{"formula": "Ag2HgGeTe4", "sg": "I-4", "xc": "r²SCAN+rVV10", "bulk modulus [GPa]": 46}
{"formula": "FeB-type lanthanum monosilicide", "sg": "Pnma", "lab value": "density 5.386 g/cm³ (orthorhombic, X-ray density)", "xc": "r²SCAN", "density [g/cm³]": 5.35}
{"formula": "intermetallic Co2OsPd2", "sg": "P4/mmm", "xc": "r²SCAN", "volume [Å³ per atom]": 13.2}
{"formula": "Sr2SbI", "sg": "P6_3/mmc", "xc": "r²SCAN+rVV10", "formation energy [eV per atom]": -1.48}
{"formula": "potassium lanthanum iron oxide (KLa2FeO4)", "sg": "P-3m1", "xc": "r²SCAN", "formation energy [eV per atom]": -2.66}
{"formula": "barium manganese technetium oxide (Ba3MnTc2O9)", "sg": "R-3m", "xc": "r²SCAN+U", "largest atomic moment [μB]": 2.48, "magnetisation [T]": 0.00, "lead of parallel spins over the best other order [meV per magnetic atom]": -369}
{"formula": "Ni2Fe5RuO12", "sg": "R32", "xc": "r²SCAN+U", "density [g/cm³]": 5.62}
{"formula": "Li7Ge2O6F3", "sg": "Cmc21", "xc": "r²SCANh", "volume [Å³ per atom]": 8.2}
{"formula": "intermetallic V2Ga3", "sg": "P4/m", "xc": "r²SCAN", "volume [Å³ per atom]": 14.0}
{"formula": "barium cadmium sulfide (BaCdS2)", "sg": "P3m1", "xc": "HSE06", "computed least direct gap [eV]": 2.31}
{"formula": "sodium aluminum phosphide (Na3AlP2)", "sg": "Ibam", "lab value": "volume 22.63 Å³/atom (diffraction)", "xc": "HSEsol", "volume [Å³ per atom]": 22.0}
{"formula": "barium beryllium phosphide (Ba2BeP2)", "sg": "Pnma", "xc": "r²SCAN+rVV10", "volume [Å³ per atom]": 27.0}
{"formula": "intermetallic Ba2AuBi", "sg": "Fm-3m", "case": "start: r²SCAN", "xc": "GW (G0W0@r²SCAN)", "computed band gap [eV]": 0.96}
{"formula": "Cs3Rb2Br2Cl3", "sg": "I4/mmm", "xc": "r²SCAN+rVV10", "net magnetic moment [μB per atom]": 0.00}
{"formula": "cesium silver indium antimonide (CsAg2InSb2)", "sg": "P-3m1", "xc": "r²SCAN+rVV10", "formation energy [eV per atom]": -0.14}
{"formula": "dicesium manganese tetrachloride", "sg": "P2_1/m", "xc": "PBE", "net magnetic moment [μB per atom]": 0.00}